Computed values

r2SCAN+D3(BJ) gives HfSnTe4 [P-3m1] (at 4 GPa) a length of lattice vector a of 3.954 Å, a length of lattice vector c of 25.22 Å, a D_calc of 7.855 g/cm³, a mean NN distance of 2.874 Å, a d_min(Sn–first shell) of 2.889 Å and a longest Sn–neighbour distance in the first coordination sphere of 2.901 Å. DFT-HSE06 gives Pb6SSe4Te [P3m1] (-1.2% biaxial strain in the (0001) plane) a length of lattice vector a of 4.325 Å, a length of lattice vector c of 21.72 Å, a D_calc of 8.112 g/cm³, a mean NN distance of 3.063 Å, a d_min(S–first shell) of 2.999 Å and a longest S–neighbour distance in the first coordination sphere of 3.008 Å. DFT-HSE06 gives Ag4Hg2SiGeSe4Te4 [C2] a length of lattice vector a of 8.893 Å, a b-axis lattice constant of 11.88 Å, a length of lattice vector c of 8.864 Å, a D_calc of 6.240 g/cm³, a mean NN distance of 2.534 Å and a β angle of the conventional unit cell of 91.20 deg. DFT-r2SCAN predicts that manganese sulphate [Cmcm] has a length of lattice vector a of 5.286 Å, a b-axis lattice constant of 8.059 Å, a length of lattice vector c of 6.796 Å, a D_calc of 3.464 g/cm³, a mean NN distance of 1.580 Å and a d_min(O–first shell) of 1.462 Å. Experimentally, MnSO4 (Cmcm) has a = 5.267, b = 8.046, c = 6.848 Å (diffraction, on the paper's own axes) and a density of 3.46 g/cm³ (α, X-ray density, from lattice constants). DFT-r2SCAN gives NbAu6Ag [C2/m] (-3.6% uniaxial strain along [001]) a length of lattice vector a of 9.120 Å, a b-axis lattice constant of 4.209 Å, a length of lattice vector c of 8.054 Å, a D_calc of 16.52 g/cm³, a mean NN distance of 2.845 Å and a d_min(Ag–first shell) of 2.871 Å. DFT-r2SCAN gives V2WN3 [P3] a length of lattice vector a of 4.988 Å, a length of lattice vector c of 5.460 Å, a D_calc of 9.251 g/cm³, a mean NN distance of 1.972 Å, a d_min(V–first shell) of 1.905 Å and a longest V–neighbour distance in the first coordination sphere of 2.071 Å. DFT-HSE06 gives a sheet of TiSn3Se8 a length of lattice vector a of 3.758 Å, a b-axis lattice constant of 13.12 Å, a mean NN distance of 2.646 Å, a thickness d from the bottommost to the topmost atom of 3.161 Å, a d_min(Ti–first shell) of 2.589 Å and a longest Ti–neighbour distance in the first coordination sphere of 2.599 Å. DFT-PBEsol predicts that Ta3Si5C8 [P3m1] has a length of lattice vector a of 3.167 Å, a length of lattice vector c of 21.61 Å, a D_calc of 6.896 g/cm³ and a mean NN distance of 1.935 Å. DFT-PBEsol gives Mn2CuAu3 [Cmmm] a length of lattice vector a of 4.041 Å, a b-axis lattice constant of 12.15 Å, a length of lattice vector c of 3.687 Å, a D_calc of 14.02 g/cm³, a mean NN distance of 2.727 Å and a d_min(Cu–first shell) of 2.719 Å. DFT-r2SCAN predicts that SrIrNi [Imma] has a length of lattice vector a of 5.247 Å, a b-axis lattice constant of 5.373 Å, a length of lattice vector c of 7.580 Å, a D_calc of 10.52 g/cm³ and a mean NN distance of 2.794 Å. DFT-r2SCAN gives chromium titanium aluminium carbide [P6_3/mmc] a length of lattice vector a of 2.964 Å, a length of lattice vector c of 17.78 Å, a D_calc of 4.979 g/cm³ and a mean NN distance of 2.132 Å. As measured, it has a = 2.926, c = 17.867 Å (295 K, powder X-ray diffraction) and a density of 5.04 g/cm³ (ceramic). rVV10 predicts that C20H17ClN2O4 [P1] has a length of lattice vector a of 5.468 Å, a b-axis lattice constant of 8.969 Å, a length of lattice vector c of 9.346 Å, a D_calc of 1.503 g/cm³, a mean NN distance of 1.172 Å and a d_min(O–first shell) of 1.471 Å. Experimentally, it has a = 5.711, b = 9.011, c = 9.451 Å (single crystal, 296 K, single-crystal X-ray diffraction, on the paper's own axes). DFT-r2SCAN gives LaY2O4 [Cmcm] (-1.5% biaxial strain in the (001) plane) a length of lattice vector a of 3.307 Å, a b-axis lattice constant of 11.04 Å, a length of lattice vector c of 11.17 Å, a D_calc of 6.199 g/cm³, a mean NN distance of 2.295 Å and a d_min(O–first shell) of 2.230 Å. DFT-r2SCAN predicts that WPd6Ga [P4/mmm] has a length of lattice vector a of 3.888 Å, a length of lattice vector c of 7.842 Å, a D_calc of 12.49 g/cm³, a mean NN distance of 2.735 Å, a d_min(Pd–first shell) of 2.730 Å and a longest Pd–neighbour distance in the first coordination sphere of 2.793 Å. DFT-PBEsol predicts that Pt7Co [I4/mmm] (remark: not the ground state) has a length of lattice vector a of 5.487 Å, a length of lattice vector c of 7.752 Å, a D_calc of 20.27 g/cm³ and a mean NN distance of 2.742 Å. r2SCAN+D3(BJ) gives C4N5S3 [P-1] (at 2 GPa) a length of lattice vector a of 4.017 Å, a b-axis lattice constant of 8.182 Å, a length of lattice vector c of 9.623 Å, a D_calc of 2.399 g/cm³, a mean NN distance of 1.426 Å and a d_min(N–first shell) of 1.322 Å. Measurements on C4N5S3 (P-1) find a = 4.446, b = 8.407, c = 9.671 Å (single crystal, 293 K, single-crystal X-ray diffraction, on the paper's own axes). DFT-HSE06 gives Cd2Hg2S3Se [Pm] (-1.5% biaxial strain in the (010) plane) a length of lattice vector a of 5.886 Å, a b-axis lattice constant of 4.289 Å, a length of lattice vector c of 8.316 Å, a D_calc of 6.338 g/cm³, a mean NN distance of 2.559 Å and a d_min(Cd–first shell) of 2.537 Å. DFT-r2SCAN gives BaAg2As2 [I4/mmm] a length of lattice vector a of 4.571 Å, a length of lattice vector c of 11.26 Å, a D_calc of 7.100 g/cm³, a mean NN distance of 2.835 Å, a d_min(Ba–first shell) of 3.485 Å and a longest Ba–neighbour distance in the first coordination sphere of 3.625 Å. Experiment gives BaAg2As2 (I4/mmm) a = 4.603, c = 10.867 Å (single crystal, 295 K, single-crystal and powder X-ray diffraction). DFT-r2SCAN gives LaB4C4 [P-6m2] (-1.2% biaxial strain in the (0001) plane) a length of lattice vector a of 5.331 Å, a length of lattice vector c of 4.653 Å, a D_calc of 3.337 g/cm³, a mean NN distance of 1.670 Å, a d_min(C–first shell) of 1.516 Å and a longest C–neighbour distance in the first coordination sphere of 1.548 Å. DFT-r2SCAN gives Ta6NbWC4N4 [Fmm2] (+1% uniaxial strain along [010]) a length of lattice vector a of 5.735 Å, a b-axis lattice constant of 6.011 Å, a length of lattice vector c of 20.51 Å, a D_calc of 13.77 g/cm³, a mean NN distance of 2.220 Å and a d_min(W–first shell) of 2.228 Å. r2SCAN+rVV10 gives C2GeSi [R3m] (at 8 GPa) a length of lattice vector a of 2.850 Å, a length of lattice vector c of 38.05 Å, a D_calc of 4.642 g/cm³, a mean NN distance of 1.826 Å, a d_min(C–first shell) of 1.531 Å and a longest C–neighbour distance in the first coordination sphere of 1.830 Å. DFT-r2SCAN gives Fe4Pt5Ni [P4/mmm] (at 1.5 GPa) a length of lattice vector a of 2.721 Å, a length of lattice vector c of 18.46 Å, a D_calc of 15.28 g/cm³ and a mean NN distance of 2.662 Å. DFT-PBEsol predicts that U4Te3O4 [I4/mmm] has a length of lattice vector a of 3.927 Å, a length of lattice vector c of 26.94 Å, a D_calc of 11.18 g/cm³, a mean NN distance of 2.534 Å, a d_min(U–first shell) of 2.253 Å and a longest U–neighbour distance in the first coordination sphere of 2.359 Å. Experiment gives it a = 4.01, c = 27.54 Å (single crystal, single-crystal X-ray diffraction). DFT-PBEsol predicts that YCrGa5 [P4/mmm] (spins ferromagnetic) has a length of lattice vector a of 4.224 Å, a length of lattice vector c of 6.922 Å, a D_calc of 6.582 g/cm³ and a mean NN distance of 2.645 Å.